tetragonal Co1 Fe3 Ni2 [No. 123]; EAM (force field); volume 11.4 Å³ per atom
monoclinic Al1 B1 N2 [No. 6], under biaxial strain of +1.5% in the (100) plane; rev-vdW-DF2; volume 9.8 Å³ per atom
hexagonal Ag1 Pt1 [No. 194]; DFT-r2SCAN; volume 16.0 Å³ per atom
LaTiN2 [P4/mmm]; PET-OMat-S (machine-learned potential); volume 14.5 Å³ per atom
orthorhombic C1 Ge2 Si1 Sn4 [No. 38], +0.8% strain applied along the [100] axis; DFT (LDA); volume 23.8 Å³ per atom
triclinic Al1 Ga1 Mg1 S1 Se1 Te2 [No. 1], under biaxial strain of +1% in the (010) plane; DFT-PBEsol; volume 27.8 Å³ per atom
hexagonal Li1 Nb1 Te2 [No. 194]; optB88-vdW; volume 23.1 Å³ per atom
monoclinic C1 Ge1 Si2 [No. 12]; PET-MAD-S 1.6 (machine-learned potential); volume 15.2 Å³ per atom
tetragonal Ba1 Ge2 Pd1 Si1 [No. 107], under biaxial strain of +3% in the (100) plane; DFT-r2SCAN; volume 21.7 Å³ per atom
tetragonal Ag2 Cd1 Ge1 S4 [No. 121], +1% strain applied along the [100] axis; DFT-HSE06; volume 23.3 Å³ per atom
Hf3Zr2S6Se4 [P3m1], at 2 GPa; PET-OMat-S+D3(BJ) (machine-learned potential); volume 21.7 Å³ per atom
YSc2N [R-3m]; MS-PBEl; volume 20.2 Å³ per atom
orthorhombic Al2 As1 B2 N3 [No. 35]; r²SCAN+D4; volume 10.2 Å³ per atom
zincblende magnesium telluride; DFT-PBEsol; volume 33.4 Å³ per atom [measured: MgTe (P63mc): volume 33.00 Å³/atom (diffraction)]
monoclinic H1 I1 O1 Pb1 [No. 12]; r²SCAN+rVV10; volume 21.4 Å³ per atom [measured: H1 I1 O1 Pb1 (Pnma): volume 21.56 Å³/atom (diffraction)]
tetragonal Mo2 Pt1 W1 [No. 123]; rev-vdW-DF2; volume 15.6 Å³ per atom
FeRu3Al8 [Immm]; DFT (LDA); volume 13.1 Å³ per atom
monoclinic As1 Ca1 Mg2 P1 [No. 8]; MS1; volume 22.7 Å³ per atom
trigonal I6 Mn1 Zn2 [No. 162]; r²SCAN+rVV10; volume 32.4 Å³ per atom
tetragonal Br4 Cu1 In1 [No. 82]; PET-OMAD-S+D3(BJ) (machine-learned potential); volume 27.4 Å³ per atom
monoclinic N1 Ti1 W1 [No. 10]; PET-OMAD-S (machine-learned potential); volume 11.9 Å³ per atom
orthorhombic N2 O1 Ta1 Y1 [No. 26]; AM05; volume 12.5 Å³ per atom
In2Ga4AlP7 [Imm2]; DFT-r2SCAN; volume 21.8 Å³ per atom
orthorhombic Ir2 Sc1 Zr1 [No. 65]; MACE-MPA-0 (machine-learned potential) (remark: doubtful: it relaxed to a cell whose proportions differ from the given one's by over 8%); volume 17.6 Å³ per atom